PET-OMat-S (machine-learned potential) run on Y3CoO [P4/mbm] finished: stiffness matrix element C44 = 41.87 GPa, Poisson's ratio (Hill) = 0.259, longitudinal wave velocity of the polycrystalline aggregate = 4.862 km s⁻¹, transverse elastic wave velocity in the polycrystal = 2.774 km s⁻¹, ΘD (elastic) = 334.0 K
HSE06+D3 run on C18H10Cl2O2S2 [P-1, triclinic], [100] axis strained uniaxially by +0.75% finished: lattice constant a = 3.971 Å, lattice constant b = 8.841 Å, c lattice constant = 11.19 Å, D_calc = 1.673 g/cc, ⟨dNN⟩ = 1.264 Å, d_min(O–first shell) = 1.224 Å [lab value: C18H10Cl2O2S2 (P-1): a = 3.861, b = 8.825, c = 11.232 Å (single crystal, 130 K, single-crystal X-ray diffraction, on the paper's own axes)]
PET-MAD-S 1.6 (machine-learned potential) run on RbCaSbI6 [P312] finished: stiffness matrix element C44 = 3.73 GPa, Poisson's ratio (Hill) = 0.337, longitudinal wave velocity of the polycrystalline aggregate = 1.717 km s⁻¹, transverse elastic wave velocity in the polycrystal = 0.852 km s⁻¹, ΘD (elastic) = 77.50 K
DFT-PBEsol run on TiTaNb3 [Fmm2], on the lattice of TiTaW3 finished: D(E) averaged from about 0.2 eV below to about 0.2 eV above EF = 1.468 states/eV per atom
MS2 run on AcInOTe2 [P4/nmm, tetragonal] finished: hole conductivity effective mass (directional harmonic mean) = 0.379 m₀
DFT-PBEsol run on Nb6Co5Cu [Immm, orthorhombic] finished: net magnetic moment μ = 0.70 μ_B/atom
DFT (r2SCAN) run on TaIr [Pnma] (remark: doubtful) finished: cell volume per atom = 16.3 Å^3/atom [lab value: TaIr (Pmma): volume = 15.47 Å³/atom (diffraction)]
DFT-PBEsol run on Ba6Bi3S2 [I4/mmm, tetragonal] finished: cell volume per atom = 42.6 Å^3/atom
DFT-PBEsol run on Ta3Mn2Ag [P4/mmm], on the lattice of Hf3Mn2Ag finished: D(E) averaged from about 0.2 eV below to about 0.2 eV above EF = 0.837 states/eV per atom
DFT-PBEsol run on Pt10CuNi [P2/m, monoclinic] finished: cell volume per atom = 14.6 Å^3/atom
DFT (r2SCAN) run on Lu2BiO2 [I4/mmm, tetragonal] finished: incompressibility = 81 GPa
MACE-MPA-0 (machine-learned potential) run on Ba2IrO6 [Fm-3m, cubic] finished: incompressibility = 53 GPa